Compound  Symmetry  System  Method  Result  measured
NaSbSe2  R-3m  at the lattice parameters of NaAsSe2  r2SCAN  elastic constant C33 87.55 GPa; elastic constant C44 40.69 GPa; Poisson's ratio (Hill average) 0.288; longitudinal speed of sound in a polycrystal 4.481 km/s; transverse speed of sound in a polycrystal 2.446 km/s; elastic Debye temperature 285.4 K  -
InGa2P3  I-4m2  -  PBEsol  elastic constant C33 120.3 GPa; elastic constant C44 55.55 GPa; Poisson's ratio (Hill average) 0.263; Vickers hardness (empirical estimate) 6.630 GPa; longitudinal speed of sound in a polycrystal 5.559 km/s; transverse speed of sound in a polycrystal 3.153 km/s  -
YAlO3 (yttrium aluminum oxide)  R32  -  r2SCAN  elastic constant C33 240.1 GPa; elastic constant C44 77.92 GPa; Poisson's ratio (Hill average) 0.311; longitudinal speed of sound in a polycrystal 7.863 km/s; transverse speed of sound in a polycrystal 4.120 km/s; elastic Debye temperature 610.1 K  YAlO3 (perovskite structure, Pnma): longitudinal speed of sound 8.12 km/s (polycrystal), transverse speed of sound 4.57 km/s (polycrystal)
AlGa2P2Sb  P3m1  -  r2SCAN+rVV10  elastic constant C33 159.2 GPa; elastic constant C44 38.27 GPa; Poisson's ratio (Hill average) 0.250; Vickers hardness (empirical estimate) 6.841 GPa; longitudinal speed of sound in a polycrystal 5.655 km/s; transverse speed of sound in a polycrystal 3.265 km/s  -
ScGaN2  P3m1  on the lattice of ScAlN2  PBE  elastic constant C33 209.4 GPa; elastic constant C44 50.96 GPa  -
2H-GaP  -  -  LDA  elastic constant C33 200.6 GPa; elastic constant C44 45.18 GPa; Poisson's ratio (Hill average) 0.243; Vickers hardness (empirical estimate) 8.415 GPa; longitudinal speed of sound in a polycrystal 6.217 km/s; transverse speed of sound in a polycrystal 3.624 km/s  GaP (F-43m): Poisson's ratio 0.305 (298 K), Knoop hardness 8.24 GPa, longitudinal speed of sound 6.32 km/s (298 K), transverse speed of sound 3.75 km/s
Ca4Bi2O  I4/mmm  -  r2SCAN  elastic constant C33 87.27 GPa; elastic constant C44 28.41 GPa; Poisson's ratio (Hill average) 0.222; longitudinal speed of sound in a polycrystal 4.226 km/s; transverse speed of sound in a polycrystal 2.526 km/s; elastic Debye temperature 278.9 K  -
Rb2PdC2 (rubidium palladium carbide)  P-3m1  -  r2SCAN  elastic constant C33 232.7 GPa; elastic constant C44 5.00 GPa; Poisson's ratio (Hill average) 0.318  -